Calculated properties

Formula & Space group & Method & Result & measured \\
\hline
Rb₂AgVS₄ & Fddd & r2SCAN+rVV10 & cell length a 5.784 angstrom; unit-cell parameter b 13.261 angstrom; c 22.892 angstrom & a = 5.82, b = 13.359, c = 23.184 Å (diffraction, on the paper's own axes) \\
lead sesquioxide & P2₁/c & MS2 & ΔH_f -0.96 eV atom⁻¹ & formation enthalpy = -491.7 kJ/mol (298 K) \\
Ti₃GeC₂ & P6₃/mmc & HSE06 & cell length a 3.071 angstrom; c 17.779 angstrom & a = 3.07, c = 17.76 Å \\
rhodium silicide & P2₁/c & revPBE+D3 & ΔH_f -0.97 eV atom⁻¹ & RhSi (P213): formation enthalpy = -122.17 kJ/mol \\